Simulation summary

Calculations on Fe3Pt (Pm-3n) with r²SCAN yield a volume of 13.2 Å³ per atom. As measured, Fe3Pt (Pm-3m) has a volume of 14.49 Å³/atom (diffraction).

With r²SCAN, we obtain for cubic CdYLa₆ (Fm3̄m) a volume of 34.2 Å³ per atom.

Calculations on tetragonal YbBaF₄ (I4₁/amd) with r²SCAN yield a volume of 16.8 Å³ per atom.

With HSE06, we obtain for orthorhombic BeZn₂Te₃ (Imm2) a volume of 26.6 Å³ per atom.

With r2SCAN+rVV10, we obtain for Tl3AsS4 (I-43m) a volume of 27.3 Å³ per atom. In the lab, Tl3AsS4 (Pnma) shows a volume of 27.39 Å³/atom (diffraction).

Calculations on trigonal Fe₄Ti₃SiTe₂ (P3m1) with r2SCAN+rVV10 yield a volume of 14.4 Å³ per atom.

With r²SCAN, we obtain for monoclinic PbBa₂SbO₆ (C2/m) a volume of 15.5 Å³ per atom.

With r2SCAN+rVV10, we obtain for SbAsO3 (P21/c) a volume of 16.8 Å³ per atom. In the lab, SbAsO3 (P21/c) shows a volume of 16.33 Å³/atom (diffraction).

With rev-vdW-DF2, we obtain for trigonal MoHfTeSe₃ (P3̄m1) a volume of 23.7 Å³ per atom.

Calculations on cubic TiAlLaSrO₆ (F4̄3m) with r²SCAN yield a volume of 11.3 Å³ per atom.

With r²SCAN, we obtain for VMnFe6 (P4/mmm) a volume of 12.1 Å³ per atom.

With HSE06, we obtain for InGaP2 (R3m) a volume of 23.0 Å³ per atom.

Calculations on trigonal Mg₂YCa₃C₆P₄ (P3m1) with r²SCAN yield a volume of 17.6 Å³ per atom.

Calculations on hexagonal Zn₂CdLaP₃ (P6₃mc) with PBEsol yield a volume of 21.1 Å³ per atom.

Calculations on hexagonal Rb₂Te₂ (P6₃/mmc) with r2SCAN+rVV10 yield a volume of 45.2 Å³ per atom.

Calculations on cubic Cr₆V₆Ge₃Si (Pa3̄) with r²SCAN yield a volume of 12.4 Å³ per atom.

With r²SCAN, we obtain for Y4Ga2O9 (P21/c) a volume of 14.0 Å³ per atom.

With r2SCANh, we obtain for monoclinic GeNb₂O₅S (Cc) a volume of 14.3 Å³ per atom.

Calculations on trigonal Ga₂HgS₂ (P3̄m1) with r2SCAN+rVV10 yield a volume of 22.9 Å³ per atom.

Calculations on cubic Rh₇Y₈ (Pm3̄m) with r²SCAN yield a volume of 21.2 Å³ per atom.

Calculations on cubic Hf₄Sc₁₂N₁₅ (Im3̄m) with r²SCAN yield a volume of 11.8 Å³ per atom.

With r2SCAN+U, we obtain for triclinic CrAl₃Ca₄SiBO₁₄ (P1) a volume of 12.1 Å³ per atom.

With r²SCAN, we obtain for ZnSi8P (P-3m1) a volume of 19.9 Å³ per atom.

With r2SCAN+D4, we obtain for tetragonal VO₂ (P4/nmm) a volume of 10.2 Å³ per atom. In the lab, VO2 (P21/c) shows a volume of 9.79 Å³/atom (diffraction).